C16F8I2 (space group P21/c) was studied in r2SCAN+D3(BJ)-ATM, where its volume per atom equals 15.1 A^3/atom. Experiment gives C16F8I2 (P21/c) a volume of 15.33 Å³/atom (123 K, diffraction).
Mn3SnN (space group Cmcm) was studied in DFT-PBEsol, where its magnetic moment per atom equals 1.19 μ_B/atom. Experimentally, Mn3SnN (perovskite, Pm-3m) has a saturation moment per atom of 0.396 μB (ferromagnetic, per Mn atom).
TiZnMg2 (space group P4/mmm) was studied in optB86b-vdW, where its N(E) within ~0.2 eV of EF equals 0.900 states/eV per atom and its average band velocity magnitude at EF equals 3.069 10⁵ m/s.
Within DFT (r2SCAN), Mn4CoPd15 (space group P4/mmm) (remark: doubtful: it includes the strain energy of another functional's geometry) is found to have a formation energy per atom of -0.29 eV per atom.